DFT results

rutile-type ZrO2 in P42/mnm
functional: HSE06 hybrid DFT
computed least direct gap: 5.23 eV
experiment: ZrO2 (monoclinic, P21/c): smallest direct gap 5.3 eV (electron energy loss spectroscopy)